DFT results

rhombohedral Al₄Ga₃InSb₈ (space group R3m, rhombohedral) / PET-OMat-S (machine-learned potential) / volume per atom 31 Å^3/atom
monoclinic Ag₂Al₂SSe₂Te (space group C2, monoclinic) / PET-OMAD-S (machine-learned potential) / volume per atom 24 Å^3/atom
cubic AgSn₂ (space group Fm3̄m, cubic) / PET-OMat-S (machine-learned potential) / volume per atom 26 Å^3/atom
Ba3Sn2O7 (space group Cmmm), +1% biaxial strain in the (001) plane / MACE-MPA-0+D3(BJ) (machine-learned potential) / volume per atom 16 Å^3/atom
monoclinic Ag₃InSr₂ (space group Cm, monoclinic) / SG4 / volume per atom 26 Å^3/atom
BaCdCO3F2 (space group P63/m) / PBEsol / volume per atom 13 Å^3/atom
cubic vanadium(III) fluoride (space group Pm3̄m, cubic) / PET-OMat-S (machine-learned potential) / volume per atom 15 Å^3/atom [observed: VF3 (R-3c): volume 12.95 Å³/atom (diffraction)]
cubic ordered Hf₀.₅Ti₀.₅Ru (space group Fm3̄m, cubic), biaxially strained by -1.2% in the (001) plane / mBEEF / volume per atom 15 Å^3/atom
monoclinic I₅LiSn₂ (space group C2, monoclinic), +1% uniaxial strain parallel to [100] / AM05 / volume per atom 40 Å^3/atom
hexagonal AgCu₂ (space group P6₃/mmc, hexagonal) / vdW-DF3-opt2 / volume per atom 14 Å^3/atom
tetragonal Al₂NiSrZn (space group I4mm, tetragonal) / PBEsol / volume per atom 19 Å^3/atom
tetragonal zirconium disilicide (space group I4/mmm, tetragonal) / WC / volume per atom 16 Å^3/atom [observed: ZrSi2 (Cmcm): volume 16.79 Å³/atom (diffraction)]